Simulation summary

Q: What does r2SCAN+rVV10 give for CdS in P4/nmm?
A: The volume is 21.6 Å³/atom.
As measured, CdS (F-43m) has a volume of 24.81 Å³/atom (diffraction).

Task: estimate the DFT-r2SCAN result for the titanium aluminum boride Ti$_{2}$AlB$_{6}$ in C2/m.
Answer: volume 8.5 Å³/atom

Task: estimate the the study of adsorption in HSE06 (starting from r2SCAN's structures) result for the (100) surface of Ti2ON in I41/amd.
Answer: adsorption energy of H by HSE06 -0.27 eV

Q: What does DFT-r2SCAN give for the (01$\bar{1}$2) face of sodium silver yttrium fluoride NaAg$_{2}$Y$_{3}$F$_{12}$ in P3?
A: The surface energy is 0.71 J/m2.

Q: What does DFT-r2SCAN give for the Pt-Au compound PtAu$_{2}$ in P$\bar{3}$m1?
A: The volume is 16.7 Å³/atom.

Task: estimate the DFT-r2SCAN result for the (102) surface of BaSrScGaSnO3 in P4/nmm.
Answer: work function 2.25 eV

Task: estimate the DFT-r2SCAN result for ScZrNb$_{18}$V$_{18}$C$_{38}$ in R$\bar{3}$.
Answer: density 6.79 g/cm³, energy above competing phases 96 meV/atom, cohesive energy 7.10 eV/atom and states at Fermi level 0.43 per eV per atom

Task: estimate the DFT-r2SCAN result for the gold titanium oxide Au$_{4}$Ti$_{3}$O$_{8}$ in R$\bar{3}$m.
Answer: formation energy -1.92 eV/atom

Task: estimate the DFT-r2SCAN result for InAsO$_{4}$ in Cmcm.
Answer: formation energy -1.58 eV/atom
Measurements on InAsO4 (phase not stated) find a formation enthalpy of -233.8 kcal/mol (298 K).

Task: estimate the DFT-HSE06 result for Mg$_{4}$CdTeSe$_{4}$ in Imm2.
Answer: calculated least direct gap 2.34 eV and calculated band gap with spin-orbit coupling 2.27 eV

Q: What does RPBE give for the (010) face of Sc-Ni-In compound Sc$_{2}$Ni$_{2}$In in Cmmm (remark: relaxed again to a volume 8% larger than its try's)?
A: The adsorption energy of N by RPBE is -0.92 eV.

Task: estimate the DFT-r2SCAN result for the (10$\bar{1}$) face of BiNb$_{2}$SbO$_{8}$ in P2$_{1}$.
Answer: surface energy 0.64 J/m2